First-principles data

According to PBE+D3(BJ), a 2D form of InGaSeTe has an a-axis length of 4.038 angstrom, a mean nearest-neighbor separation of 2.639 angstrom and a thickness between the outermost atoms of 5.248 angstrom.

At the PBE+D3(BJ) level, a 2D form of CdF<sub>2</sub> (cadmium fluoride) (two monolayers stacked with a 180° twist, fluorine above cadmium) shows an a-axis length of 3.579 angstrom, a mean nearest-neighbor separation of 2.283 angstrom, a thickness between the outermost atoms of 5.830 angstrom and a centre-to-centre interlayer spacing of 3.870 angstrom.

At the r2SCAN+D3(BJ) level, a 2D form of BiSbSeTe<sub>2</sub> (bilayer, parallel stacking, Te over Se) shows an a-axis length of 4.240 angstrom, a mean nearest-neighbor separation of 3.011 angstrom, a thickness between the outermost atoms of 17.38 angstrom and a centre-to-centre interlayer spacing of 10.24 angstrom.

According to PBE+D3(BJ), a 2D form of TaSTe (parallel-stacked bilayer, S on top of S) has an a-axis length of 3.483 angstrom, a mean nearest-neighbor separation of 2.577 angstrom, a thickness between the outermost atoms of 9.636 angstrom and a centre-to-centre interlayer spacing of 6.259 angstrom.

At the PBE+D3(BJ) level, a sheet of CdCl2 (two layers, turned 180°, Cl over Cl) shows an a-axis length of 3.843 angstrom, a mean nearest-neighbor separation of 2.654 angstrom, a thickness between the outermost atoms of 9.457 angstrom and a centre-to-centre interlayer spacing of 6.542 angstrom.

At the r2SCAN level, Cs<sub>2</sub>PtC<sub>2</sub> (P-3m1) shows an a-axis length of 5.703 angstrom, a lattice constant c of 5.213 angstrom, a crystal density of 5.485 g cm⁻³, a mean nearest-neighbor separation of 2.236 angstrom and a mean Cs–neighbor distance (9 nearest neighbors) of 3.560 angstrom. Experimentally, it has a = 5.63, c = 5.229 Å (diffraction).

At the PBE+D3(BJ) level, a 2D form of LaLuGeI<sub>2</sub> (bilayer, parallel stacking, I over Lu) shows an a-axis length of 4.274 angstrom, a mean nearest-neighbor separation of 3.025 angstrom, a thickness between the outermost atoms of 17.81 angstrom and a centre-to-centre interlayer spacing of 10.59 angstrom.

According to PBE+D3(BJ), a 2D form of HfSeTe (parallel-stacked bilayer, Te on top of Te) has an a-axis length of 3.804 angstrom, a mean nearest-neighbor separation of 2.735 angstrom, a thickness between the outermost atoms of 9.768 angstrom and a centre-to-centre interlayer spacing of 6.394 angstrom.

At the PBE level, Ti<sub>5</sub>Nb (Cm) shows an a-axis length of 10.74 angstrom, a b-axis length of 2.844 angstrom, a lattice constant c of 7.068 angstrom, a crystal density of 5.241 g cm⁻³, a mean nearest-neighbor separation of 2.764 angstrom and a conventional unit cell angle β of 102.8 deg.

At the PBEsol level, HfZrTi2O8 (C222) shows an a-axis length of 5.491 angstrom, a b-axis length of 10.09 angstrom, a lattice constant c of 5.492 angstrom, a crystal density of 5.389 g cm⁻³, a mean nearest-neighbor separation of 1.979 angstrom and a mean Ti–neighbor distance (6 nearest neighbors) of 1.973 angstrom.

According to PBEsol, Ga<sub>2</sub>AlAs<sub>3</sub> (P3m1) has an a-axis length of 4.024 angstrom, a lattice constant c of 9.846 angstrom, a crystal density of 4.706 g cm⁻³, a mean nearest-neighbor separation of 2.461 angstrom and a mean Ga–neighbor distance (4 nearest neighbors) of 2.465 angstrom.

At the PBE+D3(BJ) level, a sheet of Ga2SeS (two layers, turned 180°, S over a hollow) shows an a-axis length of 3.681 angstrom, a mean nearest-neighbor separation of 2.410 angstrom, a thickness between the outermost atoms of 12.51 angstrom and a centre-to-centre interlayer spacing of 7.792 angstrom.

According to PBE+D3(BJ), a 2D form of PbTl<sub>2</sub>GeTe<sub>2</sub> (bilayer, parallel stacking, Te over Tl) has an a-axis length of 4.458 angstrom, a mean nearest-neighbor separation of 2.814 angstrom, a thickness between the outermost atoms of 21.58 angstrom and a centre-to-centre interlayer spacing of 12.28 angstrom.

At the PBEsol level, RuCo4 (C2/m) shows an a-axis length of 8.259 angstrom, a b-axis length of 2.515 angstrom, a lattice constant c of 6.080 angstrom, a crystal density of 10.23 g cm⁻³, a mean nearest-neighbor separation of 2.439 angstrom and a conventional unit cell angle β of 120.1 deg.

At the PBE+D3(BJ) level, a 2D form of NbSe<sub>2</sub> (niobium diselenide) (2L, θ = 180°, Se atop Se) shows an a-axis length of 3.423 angstrom, a mean nearest-neighbor separation of 2.594 angstrom, a thickness between the outermost atoms of 10.12 angstrom and a centre-to-centre interlayer spacing of 6.745 angstrom.

According to r2SCAN+D3(BJ), a 2D form of PbHgTe<sub>2</sub> has an a-axis length of 4.551 angstrom, a mean nearest-neighbor separation of 2.889 angstrom and a thickness between the outermost atoms of 5.368 angstrom.

At the PBE level, PdNiGe2 (Pmn21) shows an a-axis length of 3.552 angstrom, a b-axis length of 5.625 angstrom, a lattice constant c of 6.093 angstrom, a crystal density of 8.467 g cm⁻³, a mean nearest-neighbor separation of 2.438 angstrom and a mean Ge–neighbor distance (8 nearest neighbors) of 2.630 angstrom.

According to rev-vdW-DF2, a 2D form of MoTe<sub>2</sub> (molybdenum ditelluride) (two monolayers stacked with a 180° twist, tellurium above molybdenum) has an a-axis length of 3.532 angstrom, a mean nearest-neighbor separation of 2.729 angstrom, a thickness between the outermost atoms of 10.66 angstrom and a centre-to-centre interlayer spacing of 7.033 angstrom.

According to PBEsol, La2MnCoSi2 (P-4m2) has an a-axis length of 4.062 angstrom, a lattice constant c of 7.005 angstrom, a crystal density of 6.432 g cm⁻³, a mean nearest-neighbor separation of 2.545 angstrom and a mean Si–neighbor distance (4 nearest neighbors) of 2.321 angstrom.